{"formula": "LaScAl2O6", "sg": "P-3m1", "case": "+1% uniaxial strain along [11-20]", "xc": "PBE0", "calculated minimum vertical band gap [eV]": 6.089, "median optical transition energy [eV]": 11.86}
{"formula": "Se5Ti", "sg": "Cmcm, orthorhombic", "xc": "rev-vdW-DF2", "formation energy [eV/atom]": -0.59}
{"formula": "NbPtTaTe6", "sg": "Cm, monoclinic", "case": "-3% biaxial strain parallel to (001)", "xc": "hybrid DFT (HSE06)", "calculated E_gap [eV]": 0.00}
{"formula": "AsCaCuLaP", "sg": "Cm, monoclinic", "xc": "PET-OMAD-S (machine-learned potential)", "cell volume per atom [A^3/atom]": 24.1}
{"formula": "Co3Re", "sg": "P6_3/mmc, hexagonal", "xc": "SevenNet-0 (machine-learned potential)", "shear modulus (VRH average) [GPa]": 60.18, "Young's modulus (Voigt–Reuss–Hill average) [GPa]": 169.2, "C11 [GPa]": 387.7, "C12 [GPa]": 270.2, "C13 [GPa]": 236.6, "C33 [GPa]": 415.8}
{"formula": "AgIMg2O6", "sg": "R3, rhombohedral", "xc": "DFT-PBEsol", "remark": "doubtful: two programs disagree under PBEsol", "formation energy [eV/atom]": -1.36}
{"formula": "CaCoGe2Ni", "sg": "P4_2/mmc, tetragonal", "xc": "HSE12", "near-Fermi-level density of states (DOS, window half-width ≈ 0.2 eV) [states/eV per atom]": 0.342, "near-EF spin polarization [%]": 4.94, "largest atomic spin magnetic moment [μ_B]": 1.823}
{"formula": "epsilon-FeSi", "case": "uniaxial ε_[110] = +3%, ε⊥ = 0", "xc": "DFT-PBEsol", "remark": "doubtful: the gap is so narrow that the bands may be crossed or inverted", "calculated minimum vertical band gap [eV]": 0.122, "lab value": "unstrained FeSi (P213): smallest direct gap 0.08 eV (single crystal, 4.2 K, infrared reflectivity and THz spectroscopy)"}
{"formula": "K2FeO2F4", "sg": "C2/m", "xc": "MACE-MPA-0 (machine-learned potential)", "remark": "doubtful: it relaxed to a cell whose proportions differ from the given one's by over 8%", "cell volume per atom [A^3/atom]": 15.4}
{"formula": "Al2Cd3O6", "sg": "R3m, rhombohedral", "xc": "DFT-PBEsol", "formation energy [eV/atom]": -1.77}
{"formula": "BiO2S3SbSr2", "sg": "P-1, triclinic", "case": "P-1 ordering, 60% unlike pairs", "xc": "MACE-MPA-0 (machine-learned potential)", "formation energy [eV/atom]": -1.61}
{"formula": "Ga8RuU2", "sg": "P4/mmm, tetragonal", "case": "uniaxial ε_[001] = +2.4%, ε⊥ = 0", "xc": "PBEsol+SOC", "remark": "not the ground state; doubtful", "magnetization M [Bohr magnetons per atom]": 0.24}
{"formula": "IrTa", "sg": "Pmma, orthorhombic", "xc": "SevenNet-l3i5 (machine-learned potential)", "cell volume per atom [A^3/atom]": 16.2, "lab value": "volume 15.47 Å³/atom (diffraction)"}
{"formula": "AlIn2Sb3", "sg": "Fmmm, orthorhombic", "xc": "SevenNet-l3i5 (machine-learned potential)", "cell volume per atom [A^3/atom]": 27.3}
{"formula": "Co3Cu6TiZr2", "sg": "Fmmm, orthorhombic", "case": "+0.8% biaxial strain parallel to (001)", "xc": "PET-OMat-S (machine-learned potential)", "strain energy Es [meV per atom]": 1.130, "⟨σ∥⟩ (tension positive) [GPa]": 1.720}
{"formula": "In3Ni3RuTi", "sg": "Amm2, orthorhombic", "xc": "DFT (r2SCAN)", "cell volume per atom [A^3/atom]": 15.1}
{"formula": "ordered Mg0.25Hg0.75S0.5Se0.5", "sg": "R3m, rhombohedral", "xc": "PET-MAD-S 1.6 (machine-learned potential)", "cell volume per atom [A^3/atom]": 21.8}
{"formula": "Ca2O4Rh", "sg": "I4/mmm, tetragonal", "xc": "WC", "magnetization M [Bohr magnetons per atom]": 0.15}
{"formula": "C6H15Cl3CuN2O", "sg": "Pna21", "case": "at 1 GPa", "xc": "r2SCAN+D3(BJ)", "lowest optical phonon frequency at Γ (imaginary shown as negative) [cm^-1]": 38.91}
{"formula": "Se5TeTi3", "sg": "R3, rhombohedral", "xc": "r2SCAN+D3(BJ)", "near-Fermi-level density of states (DOS, window half-width ≈ 0.2 eV) [states/eV per atom]": 0.281}
{"formula": "MgO8P2Sn", "sg": "C2/m, monoclinic", "case": "+0.5% biaxial strain parallel to (010)", "xc": "DFT (r2SCAN)", "electron band mass [m_e]": 0.57}
{"formula": "HfS2", "sg": "P6_3/mmc, hexagonal", "xc": "r2SCAN+D3(BJ)", "calculated E_gap [eV]": 0.42, "lab value": "HfS2 (P-3m1): band gap 2.06 eV (an indirect gap, at 20 K, by optical transmittance and thermoreflectance, on a single crystal)"}
{"formula": "Ga2Te5", "sg": "I4/m, tetragonal", "case": "uniaxial ε_[100] = +3%, ε⊥ = 0", "xc": "hybrid DFT (HSE06)", "remark": "doubtful", "hole conductivity effective mass (directional harmonic mean) [m_e]": 0.412}
{"formula": "Ru3Ti5", "sg": "P4/mmm, tetragonal", "case": "+2.4% biaxial strain parallel to (100)", "xc": "HSE12s", "near-Fermi-level density of states (DOS, window half-width ≈ 0.2 eV) [states/eV per atom]": 0.589}